## K$_2$CO$_3$ (space group P6$_3$/mmc, #194), -1.5% uniaxial strain along [0001]
DFT (PBE) results
lattice parameter a: 5.806 Å
c-axis length: 7.028 Å
D$_{calc}$: 2.237 g/cm^3
average nearest-neighbour interatomic distance: 1.807 Å
smallest first-neighbour distance of potassium: 2.698 Å
distance from potassium to the furthest atom in its first coordination sphere: 2.927 Å
measured: unstrained K2CO3 (P21/c): density 2.43 g/cm³ (298 K); unstrained K2CO3 (α, P63/mmc): a = 5.7, c = 7.31 Å (823 K)

## SrBeS4 (space group P21/c)
PET-MAD-S 1.6 (machine-learned potential) results
remark: doubtful: it relaxed to a cell whose proportions differ from the given one's by over 8%
formation energy per atom: -0.97 eV/atom

## Zn$_3$Ge$_2$ (space group P4/mbm, #127)
PET-OMat-S (machine-learned potential) results
remark: without LO-TO splitting
highest optical phonon frequency at Γ: 180 cm⁻¹

## SnGeSiO6 (space group P2)
MACE-MPA-0 (machine-learned potential) results
remark: without LO-TO splitting
highest optical phonon frequency at Γ: 1029 cm⁻¹

## ScPb$_2$NbO$_6$ (space group Pmm2, #25), +1.6% uniaxial strain along [010]
TPSS results
calculated band-gap energy: 2.43 eV
measured: unstrained ScPb2NbO6 (alloy, Pm-3m): band gap 3.2 eV (optical absorption edge)

## Ti3MoSi3Ge (space group Pm)
DFT (PBE) results
average DOS within approximately ±0.2 eV of the Fermi level: 0.629 states/eV per atom

## tetragonal CsAuCl$_3$ perovskite (space group I4/mmm, #139)
DFT (PBE) results
atomic volume: 33.1 Å^3/atom
measured: volume 30.49 Å³/atom (diffraction)

## Cu2InAlO4 (space group P-3m1), +2% biaxial strain in the (10-10) plane
r²SCAN+D3(BJ) results
lowest zone-centre optic mode frequency (negative when imaginary): 58.44 cm⁻¹

## geikielite (MgTiO$_3$)
DFT (PBE) results
atomic volume: 10.5 Å^3/atom
measured: volume 10.25 Å³/atom (diffraction)

## TiNbVN$_3$ (space group Imm2, #44)
DFT (LDA) results
distance from titanium to the furthest atom in its first coordination sphere: 2.107 Å

## Ba2SrIrO6 (space group Fm-3m), -2% uniaxial strain along [001]
DFT (PBEsol) results
remark: not the ground state
maximum local spin moment: 0.000 Bohr magnetons
E$_{strained}$ − E$_{unstrained}$: 5.036 meV per atom
stress along the uniaxial loading direction (positive for tension): -4.910 GPa

## Hg$_6$SSe$_2$Te$_3$ (space group P3m1, #156)
rev-vdW-DF2 results
formation energy per atom: -0.10 eV/atom

## half-Heusler ErAuSn (space group F-43m)
DFT (PBEsol) results
magnetic moment per atom: 0.89 μB/atom

## rock-salt BaSe, +2.4% biaxial strain in the (001) plane
DFT (PBEsol) results
E$_{strained}$ − E$_{unstrained}$: 12.29 meV per atom
half-trace of the in-plane stress tensor (compression negative): 2.106 GPa

## WS$_2$ (space group P6$_3$/mmc, #194), +0.75% uniaxial strain along [1-100]
HSE06@PBE results
calculated band-gap energy: 1.33 eV
measured: unstrained WS2 (layer-type, P63/mmc): band gap 1.35 eV

## HfTi$_3$Se$_8$ (space group Cm, #8)
r²SCAN+D3(BJ) results
remark: doubtful: it includes the strain energy of another functional's geometry
formation energy per atom: -1.16 eV/atom

## GeSc$_2$Te$_4$ (space group R$\bar{3}$m, #166)
r²SCAN+D3(BJ) results
atomic volume: 30.9 Å^3/atom

## Mo$_3$W$_5$N$_8$ (space group C2/m, #12)
PET-OMat-S (machine-learned potential) results
remark: doubtful: the cells may differ in a second way, such as a distortion that only some of them made, so their differences needn't come from the stated change
θ$_D$ from elastic constants: 622.3 K

## GeSiO4 (space group Cmmm), +2.4% uniaxial strain along [001]
DFT (PBEsol) results
E$_{strained}$ − E$_{unstrained}$: 7.211 meV per atom
stress along the uniaxial loading direction (positive for tension): 11.13 GPa

## VRuO$_4$ (space group Cmmm, #65)
DFT (LDA) results
atomic volume: 9.6 Å^3/atom

## VW (space group Cmmm, #65)
DFT (PBEsol) results
lattice parameter a: 3.075 Å
unit-cell parameter b: 4.401 Å
c-axis length: 4.258 Å
D$_{calc}$: 13.53 g/cm^3
average nearest-neighbour interatomic distance: 2.626 Å

## AlMo (space group Cmmm, #65), on the lattice of TiMo
DFT (r2SCAN) results
remark: doubtful
average DOS within approximately ±0.2 eV of the Fermi level: 0.617 states/eV per atom

## CaHfO$_2$Se (space group Amm2, #38), at 10 GPa
GW (G0W0 from PBE) results
calculated lowest direct band-gap energy E$_{dir}$: 3.988 eV

## Cu$_2$InSn (space group P4/mmm, #123), on the lattice of Ag2InSn
DFT (PBEsol) results
average nearest-neighbour interatomic distance: 3.045 Å
Cu-site bond length averaged over the 12 nearest neighbours: 3.061 Å